## trigonal Ga₂InN₃ (space group P3̄m1)
GW (G0W0 from PBEsol) results
computed smallest direct gap: 2.082 eV

## tetragonal CdTe₂Zn (space group P4̄m2)
PBE+D4+SOC results
computed smallest direct gap: 0.615 eV

## trigonal GeSi (space group P3m1)
PBE results
computed smallest direct gap: 0.796 eV

## cubic Cd₄SeTe₃ (space group P4̄3m), (111)-plane biaxial strain: +1.5%
PBE+D3(BJ) results
computed smallest direct gap: 0.470 eV

## cubic Al₃N₄Y (space group Pm3̄m)
HSE06 results
computed smallest direct gap: 2.673 eV

## monoclinic Al₅As₆Ga (space group Cm), uniaxial strain ∥ [100]: -2%
AM05 results
computed smallest direct gap: 1.030 eV

## zinc-blende CdS, (111)-plane biaxial strain: -3%
GW (G0W0 from PBE) results
computed smallest direct gap: 1.748 eV
measured: unstrained CdS (sphalerite, F-43m): band gap = 2.42 eV (298 K)

## cubic ILi (space group Fm3̄m), under an applied pressure of 2 GPa
HSE06 results
computed smallest direct gap: 5.543 eV
measured: ILi (Fm-3m) at ambient pressure: band gap = 5.9 eV

## monoclinic Ga₂O₆ScY (space group P2₁/c), -3% biaxial strain in (001), no Poisson relaxation
LDA results
computed smallest direct gap: 2.577 eV

## Cs3ZnBr5 (space group I4/mcm), -3% biaxial strain in the (001) plane
rSCAN results
computed smallest direct gap: 4.251 eV

## orthorhombic C₂LiNa (space group Imm2), (010)-plane biaxial strain: +2%
PBE results
computed smallest direct gap: 3.510 eV

## wurtzite CdTe (space group P63mc)
LDA results
computed smallest direct gap: 0.564 eV
measured: CdTe (P63mc): band gap = 1.47 eV (film, UV-Vis absorption)

## tetragonal CaO₃Ti (space group P4mm)
HSE06 results
computed smallest direct gap: 4.510 eV
measured: CaO3Ti (orthorhombic perovskite, Pnma): smallest direct gap = 3.5 eV (Gamma-Gamma, approximate)

## orthorhombic HfO₄Sn (space group Cmmm)
LDA results
computed smallest direct gap: 2.268 eV

## LT-GePtTi
HSE06 results
computed smallest direct gap: 2.600 eV

## orthorhombic InN₄Sc₃ (space group Cmmm)
WC results
computed smallest direct gap: 0.744 eV